DFT results

According to HSE06, orthorhombic ZnCd$_{2}$STe$_{2}$ (space group #21) has an average volume per atom of 26.5 Å³ per atom.

At the GGA-PBEsol level, tetragonal BaMgIn$_{3}$ (space group #119) shows an average volume per atom of 28.5 Å³ per atom.

According to GGA-PBEsol, cubic Li$_{7}$Zn (space group #225) has an average volume per atom of 17.6 Å³ per atom.

According to MS0, monoclinic Sr$_{3}$La$_{3}$P$_{3}$TeSe$_{2}$ (space group #8) has an average volume per atom of 30.6 Å³ per atom.

At the r²SCAN level, tetragonal Au$_{2}$CuAl (space group #123) shows an average volume per atom of 15.2 Å³ per atom.

In the lab, GeO2 (P42/mnm) shows a volume of 9.23 Å³/atom (diffraction). According to PET-MAD-S 1.6 (machine-learned potential), monoclinic GeO$_{2}$ (germanium oxide) (space group #12) has an average volume per atom of 9.8 Å³ per atom.

At the r²SCAN level, rhombohedral NaInO$_{2}$ (sodium indate) (space group #166) shows an average volume per atom of 12.4 Å³ per atom.

According to PET-OMAD-S (machine-learned potential), orthorhombic Ag$_{2}$CdGeS$_{2}$Se$_{2}$ (space group #42) has an average volume per atom of 23.9 Å³ per atom.

According to mBEEF, orthorhombic VWRhAu (space group #47) has an average volume per atom of 14.4 Å³ per atom.

At the r2SCAN+D3(BJ) level, Sb3InSe2S2Te2 (space group Cm) shows an average volume per atom of 27.4 Å³ per atom.

At the r²SCAN level, monoclinic LiVO$_{3}$ (lithium metavanadate) (space group #8) shows an average volume per atom of 15.2 Å³ per atom.

According to vdW-DF3-opt2, trigonal AlB$_{2}$P$_{2}$Sb (space group #156) has an average volume per atom of 16.8 Å³ per atom.

When unstrained ZnO (P63mc) is measured, the volume is 11.90 Å³/atom (298 K, diffraction). According to r2SCAN+D3(BJ), wurtzite ZnO (space group P63mc) (-1% uniaxial strain along [1-100]) has an average volume per atom of 11.7 Å³ per atom.

At the rVV10 level, rhombohedral InGa$_{3}$Te$_{2}$Se$_{2}$ (space group #160) (+0.5% biaxial strain in the (0001) plane) shows an average volume per atom of 29.9 Å³ per atom.

According to optPBE-vdW, trigonal In$_{3}$GaAl$_{2}$N$_{6}$ (space group #156) has an average volume per atom of 13.6 Å³ per atom.

Experimentally, ZnNi (Pm-3m) has a volume of 12.30 Å³/atom (diffraction). According to MS0, rhombohedral ZnNi (space group #166) has an average volume per atom of 12.2 Å³ per atom.

According to HSE06, cubic ScCo$_{2}$Al (space group #225) (remark: doubtful: the run may have ended in a false, metastable or unconverged electronic or spin state) has an average volume per atom of 12.9 Å³ per atom.

According to r²SCAN, hexagonal Mg$_{2}$Ge (dimagnesium germanide) (space group #189) has an average volume per atom of 19.8 Å³ per atom.

At the LDA level, orthorhombic Al$_{5}$P$_{2}$As$_{2}$Sb (space group #44) shows an average volume per atom of 22.5 Å³ per atom.

According to BEEF-vdW, monoclinic Hf$_{2}$ZrTeS$_{4}$Se (space group #8) has an average volume per atom of 26.5 Å³ per atom.

At the GAM level, tetragonal Li$_{2}$LaGaO$_{4}$ (space group #121) shows an average volume per atom of 12.3 Å³ per atom.

At the PET-MAD-S 1.6 (machine-learned potential) level, tetragonal SnCd$_{4}$Se$_{5}$ (space group #82) (+2% biaxial strain in the (001) plane) shows an average volume per atom of 30.8 Å³ per atom.

At the PET-MAD-S 1.6 (machine-learned potential) level, Ag3Pt (space group I4/mmm) shows an average volume per atom of 16.7 Å³ per atom.

At the r2SCAN+rVV10 level, tetragonal ZrRuCoP$_{2}$ (space group #119) shows an average volume per atom of 13.5 Å³ per atom.

At the GGA-PBEsol level, triclinic Lu$_{3}$AgO$_{6}$ (space group #2) shows an average volume per atom of 12.6 Å³ per atom.

According to GGA-PBEsol, cubic Al$_{4}$As$_{3}$Bi (space group #215) has an average volume per atom of 24.9 Å³ per atom.

According to GGA-PBEsol, tetragonal NbPtAl$_{2}$ (space group #123) (-1.5% uniaxial strain along [001]) has an average volume per atom of 15.3 Å³ per atom.

At the MACE-MPA-0+D3(BJ) (machine-learned potential) level, Ca4N2ClI (space group P-6m2) (at 4 GPa) shows an average volume per atom of 19.2 Å³ per atom.

In the lab, CdS (F-43m) shows a volume of 24.81 Å³/atom (diffraction). At the GGA-PBEsol level, rock-salt CdS (space group Fm-3m) shows an average volume per atom of 19.7 Å³ per atom.

In the lab, WS2 (R3m) shows a volume of 17.74 Å³/atom (diffraction). At the r2SCAN+D3(BJ) level, 3R-WS2 (space group R3m) shows an average volume per atom of 18.0 Å³ per atom.

At the HSE06 level, orthorhombic Ge$_{8}$SiC (space group #44) (-3.6% biaxial strain in the (001) plane) shows an average volume per atom of 19.2 Å³ per atom.

According to LDA, hafnium indium carbide MAX phase has an average volume per atom of 16.8 Å³ per atom.